Computed values

At the HSE06 level, CuCNS (P63mc, No. 186) (-4.5% uniaxial strain along [11-20]) shows an average lateral strain of 1.351 %.
According to PBEsol, Mn2Fe5Pt3 (P2/m, No. 10) (remark: doubtful) has a ΔE_f of -0.06 eV/atom.
At the r2SCAN level, Sc4RhCu2In (R-3m, No. 166) (+3% shear strain between [0001] and [1-100]) shows a mean nearest-neighbour (NN) spacing of 2.767 Å, a shortest Cu–neighbor distance in the first coordination shell of 2.779 Å and a maximum first-shell Cu–neighbour separation r_max of 3.443 Å.
At the PET-OMAD-S (machine-learned potential) level, Ta5Cr2 (R-3m, No. 166) (+1.5% biaxial strain in the (0001) plane, other dimensions held) shows an E_strained − E_unstrained of 9.036 meV per atom and an avg. in-plane stress (+ = tension) of 5.933 GPa.
According to PBEsol, rutile ruthenium dioxide (+1% biaxial strain in the (110) plane) has a volume per atom of 10.4 Å3/atom. Experimentally, unstrained RuO2 (P42/mnm) has a volume of 10.45 Å³/atom (diffraction).
According to PBEsol, Nb2Mn (P-3m1, No. 164) has an electronic density of states near the Fermi level (within about 0.2 eV) of 0.749 states/eV per atom.
At the PBEsol level, Zr2Al2C3 (C2/m, No. 12) shows an electronic density of states near the Fermi level (within about 0.2 eV) of 0.324 states/eV per atom.
At the TM level, CsAuC2 (P42/mmc) shows a ΔE_f of 0.25 eV/atom.
At the r2SCAN level, IrMn7 (Fm-3m, No. 225) (-0.5% uniaxial strain along [001]) (remark: doubtful) shows a volume per atom of 15.1 Å3/atom.
At the evGW@r2SCAN level, C8H6Se2 (P21/c, No. 14) (on the lattice of C8H6S2) shows a computed smallest valence-to-conduction band gap at the same k-point of 4.432 eV.
According to r2SCAN+D4, C5H10N2Te2 (C2/c, No. 15) (at 4 GPa) (remark: doubtful: the cell isn't fully relaxed) has a volume per atom of 9.0 Å3/atom.
According to WC, NaAgF3 (Pm-3m) has an electronic density of states near the Fermi level (within about 0.4 eV) of 0.256 states/eV per atom.
According to r2SCAN, ordered Zr0.375Ti0.625Si (Pm, No. 6) has a length of lattice vector a of 6.707 Å, a b of 3.696 Å, a unit cell dimension c of 10.26 Å, a mass per unit volume of 4.816 g/cm^3, a mean nearest-neighbour (NN) spacing of 2.520 Å and a cell angle beta (conventional cell) of 90.41 deg.
According to PBEsol0, ordered In0.75Ga0.25P0.5As0.5 (C2, No. 5) (remark: doubtful: the result may owe much to the strain of another method's geometry) has a computed E_g of 1.41 eV.
According to PBEsol, Mg2SnCdTe4 (C2/m, No. 12) has a Hill-averaged shear modulus G_H of 26.76 GPa, a Young's modulus E in the Hill approximation of 68.28 GPa, a ν_VRH of 0.276, an isotropic aggregate V_P of 3.807 km s⁻¹, a transverse wave speed c_T in a polycrystalline solid of 2.118 km s⁻¹ and a Debye temperature derived from elastic moduli of 232.7 K.
According to PBEsol, Nb10Mo (C2/m, No. 12) (at 6 GPa) has a volume per atom of 16.8 Å3/atom.
According to HSE06+D3(BJ), ordered FeW0.5Mo0.5S4 (Imm2, No. 44) has a max. atomic spin moment m_s of 2.501 μB.
According to LDA, LaB4C4 (P-6m2, No. 187) (+2.4% biaxial strain in the (0001) plane) has an electronic density of states near the Fermi level (within about 0.2 eV) of 0.442 states/eV per atom, an E_strained − E_unstrained of 23.93 meV per atom and an avg. in-plane stress (+ = tension) of 12.25 GPa.
According to PBEsol, Sc3Co2Ga (P4/mmm) (spins alternating (100) planes) has a net magnetization of 0.00 Bohr magnetons per atom.
According to HSE06, Mn2Hf2CSi2 (I4/mmm, No. 139) (remark: doubtful) has a volume per atom of 15.2 Å3/atom.
At the WC level, Fe2Cu3Ge (P63/mmc) shows a volume per atom of 12.3 Å3/atom.
According to BEEF-vdW, Cs2BaZn2Te4 (C2/m, No. 12) has a CBM effective mass of 0.47 m₀.
According to r2SCAN, Cd2GeSe4 (Aem2) has a length of lattice vector a of 8.127 Å, a b of 7.993 Å, a unit cell dimension c of 11.77 Å, a mass per unit volume of 5.327 g/cm^3, a mean nearest-neighbour (NN) spacing of 2.467 Å and a minimum distance from Cd to any other atom of 2.572 Å.
According to r2SCAN, Sn3Hg3S2Te4 (Pm, No. 6) (remark: doubtful: it includes the strain energy of another functional's geometry) has a ΔE_f of -0.20 eV/atom.
According to PET-OMAD-S (machine-learned potential), Li2SiSe3 (Cmc21) has a Hill-averaged shear modulus G_H of 12.26 GPa, a Young's modulus E in the Hill approximation of 32.53 GPa, a ν_VRH of 0.326, an isotropic aggregate V_P of 3.731 km s⁻¹, a transverse wave speed c_T in a polycrystalline solid of 1.895 km s⁻¹ and a Debye temperature derived from elastic moduli of 223.6 K.
At the HSE06 level, U2BiN2 (I4/mmm, No. 139) shows a net magnetization of 0.70 Bohr magnetons per atom.
At the HSE06 level, Ca8BiPTe4Br2 (C222) shows a CBM effective mass of 0.36 m₀.
According to r2SCAN, AgF2 (Cmce) (remark: doubtful: a missing or small moment may come from starting with too little spin, or none) has an electronic density of states near the Fermi level (within about 0.2 eV) of 0.547 states/eV per atom.
According to PBEsol, Li3TaO4 (Pmn21) has a volume per atom of 11.1 Å3/atom. When Li3TaO4 (C2/c) is measured, the volume is 9.39 Å³/atom (diffraction).
At the SOGGA level, MnAlGe (Pmmn) (spins up-down-up-down) shows an electronic density of states near the Fermi level (within about 0.4 eV) of 0.835 states/eV per atom and a max. atomic spin moment m_s of 2.088 μB. Experiment gives MnAlGe (Cu2Sb type, P4/nmm) an ordered moment of 1.7 μB (for Mn, M(I) site).
According to PBEsol+DMFT, Na3CrH6 (C2/m) (-1.5% biaxial strain in the (001) plane) has a highest long-lived on-site d-electron moment in the paramagnetic (PM) phase of 3.282 μB and a maximum short-time (τ = 0) d-shell moment of 3.458 μB.
At the HSE06 level, Ca2NiN2 (I4/mmm, No. 139) (+3.6% shear strain between [001] and [110]) shows a computed E_g of 2.47 eV.